DFT results

orthorhombic PbTe$_2$ (Pnnm) was studied in PET-OMat-S (machine-learned potential), where its formation energy per atom equals -0.2 eV atom⁻¹.
rhombohedral Mg$_2$Zn$_3$Se$_4$Te(11$\bar{2}$0) surface (R3m) (8.2 Å film) was studied in r2SCAN meta-GGA, where its computed band gap E$_g$ equals 2.6 eV.
A neutral missing Y atom (4-fold site) in orthorhombic Y$_5$Rh$_2$Pt (Fmmm) (32-atom cell) was studied in DFT (PBEsol), where its average DOS within approximately ±0.4 eV of the Fermi level equals 0.823 states/eV per atom.
Within r2SCAN meta-GGA, the (110) surface of HfRhCuZn (F-43m) (6.6 Å film) is found to have a work function of 4.3 eV.
Within r2SCAN meta-GGA, tetragonal Pt$_{12}$Co$_2$Ni (I4/m) is found to have a crystallographic density D$_x$ of 19.01 g/cm³, a mean nearest-neighbour distance of 2.714 Å, a cell length a of 6.134 Å, a length of lattice vector c of 11.69 Å, an average bond length from Ni to its 12 closest atoms of 2.739 Å and an average bond length from Co to its 12 closest atoms of 2.740 Å.
Within HSE06 hybrid DFT, the (110) surface of Y5PdCu4 (P4/mmm) (9.7 Å film) (remark: doubtful: it includes the strain energy of another functional's geometry) is found to have a specific surface energy of 1.1 J/m^2.
Within HSE06 hybrid DFT, a neutral As vacancy (site 3 of 3) in Al6PAs5 (C2) (48-atom cell) is found to have a computed largest energy gap near the Fermi level of 0.630 eV, a computed occupied-unoccupied gap of 0.517 eV, a total spin magnetic moment of the cell of 1 μB and a highest spin magnetic moment among all atomic sites of 0.078 μB.
Cl substituting for S (next to 2 Cd and 2 Mg) in MgCd3S4 (P-4m2) (1 in 16) was studied in HSE06 hybrid DFT (remark: doubtful: it includes the strain energy of another functional's geometry), where its substitution energy E$_{sub}$ equals 1.0 eV.
Within HSEsol, fluorite-type RaF$_2$ is found to have a computed lowest direct bandgap of 7.964 eV.
Within DFT-LDA, Ga4PBi3 (P-43m) is found to have a mean atomic volume of 28 Å3/atom.
Within r²SCAN+rVV10, tetragonal Ba$_2$ZrTiO$_6$ (P4mm) is found to have a computed largest energy gap near the Fermi level of 2.864 eV and a computed occupied-unoccupied gap of 2.864 eV. When Ba2ZrTiO6 (alloy, Pm-3m) is measured, the band gap is 3.3 eV (diffuse reflectance).
cubic Ti$_2$MoPd(110) surface (Fm$\bar{3}$m) (6.6 Å film) was studied in HSE06 hybrid DFT, where its average DOS within approximately ±0.2 eV of the Fermi level equals 0.569 states/eV per atom.
Within r2SCAN meta-GGA, orthorhombic Sn$_3$Si$_2$ (Imm2) is found to have a formation energy per atom of 0.1 eV atom⁻¹.
trigonal Y$_3$Sb$_2$S(11$\bar{2}$0) surface (P$\bar{3}$m1) (12.5 Å film) was studied in DFT-LDA (remark: doubtful: it includes the strain energy of another functional's geometry), where its specific surface energy equals 1.2 J/m^2.
hexagonal HfRh$_3$Ge$_2$(10$\bar{1}$0) surface (P6$_3$/mmc) (3.7 Å film) was studied in DFT (PBEsol), where its average DOS within approximately ±0.2 eV of the Fermi level equals 0.724 states/eV per atom.
Within r2SCAN meta-GGA, orthorhombic RuIr(001) surface (Pmma) (14.1 Å film) is found to have a specific surface energy of 3.0 J/m^2.
A neutral missing Fe atom (site 2 of 2) in angelellite (Fe$_4$As$_2$O$_{11}$) (P$\bar{1}$) (34-atom cell) was studied in HSE06 hybrid DFT (remark: not the ground state), where its average nearest-neighbor outward relaxation at the defect site equals 0.146 Å and its largest host-atom relaxation distance equals 0.234 Å.
Fe-site Co in tetragonal Ti$_2$MnFePt$_2$Al$_2$ (P$\bar{4}$m2) (1 in 4) was studied in r2SCAN meta-GGA, where its substitution energy E$_{sub}$ equals -0.6 eV.
Within DFT (PBEsol), Ta-site Cu in orthorhombic LaTaO$_4$ (Cmc2$_1$) (1 in 4) is found to have a substitution energy E$_{sub}$ of 11.5 eV.
Within r²SCAN0, Ga-site Zn (site 3 of 7) in monoclinic Ga$_7$P$_5$Sb$_2$ (Cm) (1 in 21) is found to have a computed largest energy gap near the Fermi level of 0.714 eV and a computed occupied-unoccupied gap of 0.000 eV.
Within HSE06 hybrid DFT, BaAl2Te4 (P4/nbm) is found to have a cell length a of 8.627 Å, a length of lattice vector c of 6.723 Å, a crystallographic density D$_x$ of 4.657 g/cm³, a mean nearest-neighbour distance of 2.773 Å and a minimum atomic pair distance r$_{min}$ of 2.630 Å. As measured, BaAl2Te4 (P4/nbm) has a = 8.516, c = 6.713 Å (diffraction).
A sheet of InGaSSe (P3m1) (2 layers) was studied in rVV10, where its electron band mass equals 0.16 m_e.
cubic CoPtSi(110) surface (F$\bar{4}$3m) (9.6 Å film) was studied in MS-B86bl (remark: doubtful: it includes the strain energy of another functional's geometry), where its specific surface energy equals 2.1 J/m^2.
Within DFT (PBEsol), Ti-site Ag in tetragonal Ti$_2$TaNbCo$_{12}$ (P4/mmm) (1 in 4) is found to have a substitution energy E$_{sub}$ of 3.9 eV.